- N$_4$NbTi$_5$ (space group Pmmm, #47): r²SCAN mass density 5.60 g cm⁻³, energy relative to the most stable decomposition products 58 meV atom⁻¹, cohesive energy of the solid 6.48 eV/atom, DOS(E$_F$) 0.55 per eV per atom
- RbW30Mo12Bi4 (space group P4/mmm): r²SCAN mass density 14.99 g cm⁻³, energy relative to the most stable decomposition products 52 meV atom⁻¹, cohesive energy of the solid 6.71 eV/atom, DOS(E$_F$) 0.34 per eV per atom
- Ru2Si (space group Pnma): r²SCAN bulk modulus K 281 GPa
- Ni$_6$Pt$_5$Ru (space group Pmmm, #47): r²SCAN E$_f$ -0.06 eV/atom
- F$_6$GaNaRbTl (space group F$\bar{4}$3m, #216): r²SCAN mass density 5.58 g cm⁻³, energy relative to the most stable decomposition products -1 meV atom⁻¹, cohesive energy of the solid 4.06 eV/atom
- F$_3$La (space group Pnma, #62): r²SCAN mass density 5.69 g cm⁻³, energy relative to the most stable decomposition products 12 meV atom⁻¹, cohesive energy of the solid 6.14 eV/atom; vs lab value: F3La (P-3c1): density = 5.962 g/cm³ (single crystal, 208 K), cohesive energy = 6.13 eV per atom (heats of formation)
- Li3Ti3Ta5Co8Si8 (space group R3m): r²SCAN bulk modulus K 194 GPa
- O$_6$SrTa$_2$ (space group Pbcn, #60): r²SCAN shear modulus 58 GPa, Young's modulus of elasticity 148 GPa
- Li17MnTiTa17O36 (space group Cm): r²SCAN bulk modulus K 176 GPa
- Al$_{20}$AsN$_{19}$ (space group Pm, #6), neutral N vacancy ($\mathrm{V_{N}}$), N-rich: r²SCAN defect formation enthalpy ΔH$_f$ 4.31 eV
- D022 Ni$_3$W: r²SCAN mean atomic volume 11.6 Å³/atom
- Gd$_4$PbSe$_3$ (space group I4/mmm, #139): r2SCAN+rVV10 shear modulus 43 GPa, Young's modulus of elasticity 109 GPa
- I$_2$NbSeTe (space group P$\bar{1}$, #2): r2SCAN+rVV10 shear modulus 13 GPa, Young's modulus of elasticity 33 GPa
- kagome Bi$_5$CsTi$_3$: r2SCAN+rVV10 average surface energy of the equilibrium crystal shape 0.50 J/m2, Wulff area fraction of the main facet family 49 %, flatness of the Wulff polyhedron 2.52, Wulff shape elongation 1, equilibrium crystal shape (ECS) sphericity Ψ 0.81, ΔE$_f$ (5 nm particle) -0.252 eV/atom
- Cu$_3$S$_2$Se$_2$Ta (space group F$\bar{4}$3m, #216): r²SCAN mean atomic volume 21.7 Å³/atom
- InGa3Sb3As (space group P3m1): the study of doping limits (r2SCAN+rVV10, against HSE06's band edges) n-type pinning energy below the CBM -0.45 eV, p-type doping limit above the VBM -0.93 eV
- FNbO$_2$ (space group P3$_1$21, #152): HSE06 calculated min. direct gap 4.18 eV, calculated band gap including spin-orbit coupling 3.99 eV; vs lab value: FNbO2 (alloy, Pm-3m): band gap = 3.1 eV (diffuse reflectance)
- Ag$_2$AlCd$_3$ (space group P6$_3$/mmc, #194): r2SCAN+rVV10 shear modulus 29 GPa, Young's modulus of elasticity 77 GPa
- CN$_4$Ti$_5$ (space group R$\bar{3}$m, #166): r²SCAN shear modulus 205 GPa, Young's modulus of elasticity 497 GPa; vs lab value: CN4Ti5 (alloy, Fm-3m): Young's modulus = 451 GPa (298 K, sound velocity)
- Ga$_{14}$N$_{16}$SiTc (space group Cm, #8): r²SCAN E$_f$ -0.54 eV/atom
- ThCu2Zn2 (space group I4/mmm): r²SCAN mean atomic volume 17.4 Å³/atom
- CsMoTcO7 (space group Pmn21): r2SCAN+U+rVV10 net magnetic moment μ 0.00 μB per atom
- F$_3$O$_{30}$Sb$_{23}$ (space group Cm, #8): r2SCAN+rVV10 mass density 5.47 g cm⁻³, energy relative to the most stable decomposition products 55 meV atom⁻¹, cohesive energy of the solid 4.11 eV/atom
- FGeLiO$_2$ (space group Pbca, #61): r2SCAN+rVV10 net magnetic moment μ 0.00 μB per atom